DFT results

MnGa5 (I4/mcm), Ge substituting for Ga (9-fold site), 1 in 20 by r2SCAN+rVV10 (remark: doubtful: it includes the strain energy of another functional's geometry) => substitution energy 0.1 eV
Ir3Rh (C2/m), neutral Ir vacancy (site 2 of 3), 32-atom cell, Ir-rich by r2SCAN+SOC (remark: doubtful: it includes the strain energy of another functional's geometry) => formation energy 1.7 eV
Ba2Zn2Al (C2/m), (010) surface, 7.4 Å film by PBEsol (remark: doubtful) => density of states within about 0.2 eV of the Fermi energy 0.760 states/eV per atom
Al$_3$Ti (R-3m), neutral aluminum on the titanium site, 36-atom supercell, Ti-rich conditions by r²SCAN => formation energy 0.0 eV
F$_2$Ra$_2$Te(101) surface (I4/mmm), 8.5 Å thick film by r²SCAN => specific surface energy 0.5 J m-2
sinoite (N$_2$OSi$_2$), manganese atom occupying a silicon lattice site, site fraction 1/16 by BLYP (remark: doubtful: it includes the strain energy of another functional's geometry) => substitution energy 3.5 eV
BaBrHO (Pnma) by SevenNet-l3i5 (machine-learned potential) => cell volume per atom 23 A^3/atom
PtAg (R-3m), (10-11) surface, 7.2 Å film by MS-PBEl (remark: doubtful: it includes the strain energy of another functional's geometry) => specific surface energy 1.4 J m-2
Cu$_8$GeSn (P422) by WC (remark: doubtful: it includes the strain energy of another functional's geometry) => mixing energy relative to Cu$_4$Ge and Cu$_4$Sn in the P4/nbm structure 15.44 meV atom⁻¹
In$_2$MgSc$_3$(110) surface (P4/mmm), 5.0 Å thick film by HSE06 => workfunction 4.1 eV
PdSbSr (P6$_3$/mmc), tin atom occupying an antimony lattice site, site fraction 1/8 by PBEsol => density of states within about 0.4 eV of the Fermi energy 0.668 states/eV per atom
AgAl$_6$Sr (P4/mmm), copper atom occupying a silver lattice site, site fraction 1/4 by HSE03+SOC => density of states within about 0.4 eV of the Fermi energy 0.243 states/eV per atom
Cu$_2$InO$_4$ (I4$_1$/a) by r2SCAN+rVV10 => density of states within about 0.4 eV of the Fermi energy 0.267 states/eV per atom, degree of spin polarisation around E$_F$ 84.67 %, largest atomic spin magnetic moment 0.332 Bohr magnetons
HgSe$_2$Zn (Cm) by HSE06 => theoretical E$_g$ (direct) 0.846 eV
Rh15Ir2Pt19 (P-1), far pair by r²SCAN => density of states within about 0.4 eV of the Fermi energy 1.479 states/eV per atom, pair interaction energy (negative = attractive) 0.001 eV
AlBInSb$_3$ (Cm) by r²SCAN => formation energy per atom 0.1 eV atom⁻¹
C$_2$Ga$_2$MnTa$_3$ (P3m1) by PBEsol => lattice parameter a 6.124 Å, cell parameter along the c axis 13.01 Å
CaO$_3$Sn (R-3), phosphorus atom occupying an oxygen lattice site, site fraction 1/24 by B3LYP => theoretical widest gap in the density of states around E$_F$ 2.197 eV, theoretical occupied-unoccupied gap 2.197 eV, net spin magnetic moment per cell 1 Bohr magnetons, largest atomic spin magnetic moment 0.373 Bohr magnetons [expt.: undoped CaO3Sn (R-3): band gap = 4.4 eV (powder, optical absorption)]
GeSe$_2$ (I-42d), neutral germanium vacancy defect, 30-atom host supercell by evGW0@PBEsol => theoretical widest gap in the density of states around E$_F$ 2.755 eV, theoretical occupied-unoccupied gap 2.755 eV [expt.: undoped GeSe2 (P21/c): band gap = 2.74 eV (at an unstated temperature)]
CuF$_2$O$_2$ (C2/m), tin atom occupying a copper lattice site, 25% Sn doping by HSE06+D3(BJ) => theoretical widest gap in the density of states around E$_F$ 1.367 eV, theoretical occupied-unoccupied gap 1.367 eV, net spin magnetic moment per cell 9 Bohr magnetons, largest atomic spin magnetic moment 0.807 Bohr magnetons
N$_5$Ta$_4$ (I4/m), lead atom occupying a tantalum lattice site, site fraction 1/16 by PBEsol => substitution energy 7.5 eV
Rh$_2$Y$_2$Zn(010) surface (C2/c), 10.6 Å thick film by HSE06 => density of states within about 0.2 eV of the Fermi energy 0.454 states/eV per atom
Mo$_9$NiSi$_6$ (C2), neutral nickel on the molybdenum site (6-fold site), 32-atom host supercell by r2SCAN+rVV10 => density of states within about 0.4 eV of the Fermi energy 0.544 states/eV per atom
YZn$_2$Zr(110) surface (P4/mmm), 7.2 Å thick film by HISS => density of states within about 0.2 eV of the Fermi energy 0.865 states/eV per atom
Al$_3$O$_6$V (Cm) by PBEsol => cell volume per atom 9 A^3/atom
MnTiW$_2$ (P4/nmm), molybdenum atom occupying a manganese lattice site, 12.5% Mo doping by PBEsol => density of states within about 0.4 eV of the Fermi energy 0.606 states/eV per atom
CaIrY, (110)-cut slab, approximately 7 Å thick by SCAN+rVV10 => EA 3.1 eV
Rh4CuAl3 (Pmmm), Pt substituting for Rh (next to 8 Al and 6 Rh), 1 in 16 by r²SCAN => density of states within about 0.4 eV of the Fermi energy 0.361 states/eV per atom
CuGaLaMg (F-43m), neutral gallium vacancy defect, 32-atom simulation cell, with respect to the elemental phases by PBEsol (remark: doubtful) => formation energy 1.1 eV
Al$_2$As$_5$Ga$_5$Sb$_2$ (P1), neutral aluminum on the arsenic site (site 3 of 5), 28-atom simulation cell, with respect to the elemental phases by AM05 (remark: doubtful: it includes the strain energy of another functional's geometry) => formation energy 2.9 eV
Ba$_2$F$_6$Ni (P-3m1) by PBEsol => c$_{44}$ 34.61 GPa, largest atomic spin magnetic moment 1.658 Bohr magnetons, Poisson's ratio ν$_H$ in the Hill approximation 0.310, polycrystalline P-wave velocity 4.615 km/s, v$_t$ (polycrystal) 2.420 km/s, elastic-constant Debye temperature T$_D$ 334.4 K [expt.: Ba2F6Ni (tetragonal, I4/mmm): ordered moment = 1.9 μB (for Ni, 4.2 K)]
Ag$_2$BeSe$_4$Sn (I-4) by PET-OMat-S (machine-learned potential) => formation energy per atom -0.4 eV atom⁻¹